DFT (LDA) gives Sn3TeSe5 (space group R3, no. 146) an atomic volume of 25.7 Å^3/atom.
As measured, AgInS2 (R-3m) has a volume of 19.76 Å³/atom (diffraction). PET-OMat-S (machine-learned potential) gives AgInS2 (space group Pmn2_1, no. 31) an atomic volume of 25.7 Å^3/atom.
DFT (PBEsol) predicts that Sc3N2 (space group P-3m1, no. 164) has an atomic volume of 13.8 Å^3/atom.
DFT (PBEsol) gives Na2Li2CaP2 (space group R-3m, no. 166) (-0.8% [1-100] uniaxial strain) an atomic volume of 19.1 Å^3/atom.
DFT (r2SCAN) gives RbBrF2 (space group R-3m, no. 166) an atomic volume of 27.0 Å^3/atom.
DFT (PBEsol) predicts that Cs2Ag2ThS4 (space group C2/m, no. 12) has an atomic volume of 26.9 Å^3/atom.
BEEF-vdW gives ordered Nb0.5Ta0.5SiC2 (space group P3m1, no. 156) (-2.4% [11-20] uniaxial strain) an atomic volume of 12.3 Å^3/atom.
In the lab, unstrained Y2C (R-3m) shows a volume of 22.71 Å³/atom (diffraction). DFT (LDA) gives Y2C electride (space group R-3m, no. 166) (-0.8% (0001) biaxial strain) an atomic volume of 21.2 Å^3/atom.
Experimentally, BaAl2O4 (P6322) has a volume of 14.82 Å³/atom (diffraction). DFT (PBEsol) gives BaAl2O4 (space group P6_322, no. 182) an atomic volume of 14.8 Å^3/atom.
PET-MAD-S 1.6 (machine-learned potential) gives LaY2Cd3 (space group P-3m1, no. 164) an atomic volume of 27.4 Å^3/atom.
DFT (PBEsol) predicts that Sc2AsSe (space group C2/m, no. 12) has an atomic volume of 19.7 Å^3/atom.
HISS predicts that Ca3SeC3 (space group Cmmm) has an atomic volume of 21.0 Å^3/atom.